DFT-r2SCAN predicts that BaCrO4 (I41/a) (-0.5% uniaxial strain along [100]) has a volume of 16 Å3/atom. As measured, unstrained BaCrO4 (Pnma) has a volume of 15.38 Å³/atom (diffraction). rev-vdW-DF2 gives rhombohedral Mn3MoTe8 (R-3m, no. 166) a volume of 26 Å3/atom. mBEEF gives Li2SrO2 (P-3m1) a volume of 12 Å3/atom. DFT-r2SCAN gives MnPt14Sn (P4/mmm) a volume of 15 Å3/atom. DFT-PBEsol gives rhombohedral Al2Co4FeCr (R-3m, no. 166) a volume of 11 Å3/atom. rVV10 gives rhombohedral C6H18Cr2N12 (R-3, no. 148) a volume of 10 Å3/atom. DFT-HSE06 predicts that hexagonal Co3TaB2 (P6/mmm, no. 191) has a volume of 10 Å3/atom. r2SCAN+D3(BJ)-ATM gives triclinic C4H6N4O3S2 (P-1, no. 2) (at 6 GPa) a volume of 9 Å3/atom. Measurements on C4H6N4O3S2 (P-1) at ambient pressure find a volume of 10.81 Å³/atom (100 K, diffraction). SCAN+rVV10 gives Sn3Ge12Pb (P3m1) a volume of 26 Å3/atom. DFT-PBEsol predicts that La2Au6Al (P-3m1) has a volume of 21 Å3/atom. DFT (LDA) gives monoclinic Ga2HfF8 (C2/m, no. 12) a volume of 13 Å3/atom. MACE-MPA-0 (machine-learned potential) gives orthorhombic RhFeLa2Ge4 (Amm2, no. 38) (+0.75% biaxial strain parallel to (010)) a volume of 21 Å3/atom. DFT-PBEsol gives orthorhombic Ta3N5 (Cmcm, no. 63) a volume of 13 Å3/atom. In experiments on it, the volume is 12.82 Å³/atom (diffraction). PET-OMAD-S (machine-learned potential) gives monoclinic BaBiO3 (C2/m) (+3% biaxial strain in the (001) plane) a volume of 17 Å3/atom. Experiment gives unstrained BaBiO3 (C2/m) a volume of 16.35 Å³/atom (diffraction). r2SCAN+SOC predicts that rhombohedral Zn6HgSe7 (R3m, no. 160) has a volume of 24 Å3/atom. DFT-PBEsol predicts that cubic Mn2Ti (Fd-3m, no. 227) (UUDD spin arrangement) has a volume of 12 Å3/atom. As measured, Mn2Ti (P63/mmc) has a volume of 13.38 Å³/atom (diffraction). DFT-r2SCAN predicts that monoclinic IrPd8Fe2 (C2/m, no. 12) has a volume of 15 Å3/atom. SevenNet-0 (machine-learned potential) predicts that monoclinic SnLi2Te3 (Cc, no. 9) has a volume of 33 Å3/atom. DFT-r2SCAN gives Nb3Ru4Sn (R-3m) a volume of 16 Å3/atom. rVV10 gives TiFe4Ir (F-43m) (+1.2% uniaxial strain along [001]) a volume of 13 Å3/atom. DFT-PBEsol gives cubic In2PdRh (Pm-3m, no. 221) a volume of 17 Å3/atom. SevenNet-0 (machine-learned potential) gives tetragonal ZnNi9As2 (P4/mmm, no. 123) a volume of 11 Å3/atom. DFT-HSE06 predicts that rhombohedral Ga5In2P6Sb (R3m, no. 160) has a volume of 23 Å3/atom. MACE-MPA-0 (machine-learned potential) gives orthorhombic Ga2SiSe (Pmm2, no. 25) a volume of 24 Å3/atom. MACE-MPA-0 (machine-learned potential) gives hexagonal InNi3 (P6_3/mmc, no. 194) a volume of 13 Å3/atom. DFT-PBEsol predicts that cubic AlCuAgMn (F-43m, no. 216) (+1% biaxial strain parallel to (001)) has a volume of 14 Å3/atom. SCAN+rVV10 gives hexagonal ZrTe2 (P6_3mc, no. 186) a volume of 32 Å3/atom. DFT-r2SCAN predicts that Ru2AgCu3 (Amm2) (-1.5% uniaxial strain along [001]) has a volume of 13 Å3/atom. DFT-HSE06 gives hexagonal ScSb (P6_3/mmc, no. 194) (starting from the NiAs-type structure) a volume of 26 Å3/atom. Experiment gives ScSb (Fm-3m) a volume of 25.05 Å³/atom (diffraction). DFT-PBEsol gives orthorhombic SnMnCu2S4 (Aem2, no. 39) a volume of 20 Å3/atom. vdW-DF predicts that monoclinic NbP2 (C2/m, no. 12) has a volume of 17 Å3/atom. rVV10 gives C18H4F4N4O4 (P-1) a volume of 11 Å3/atom.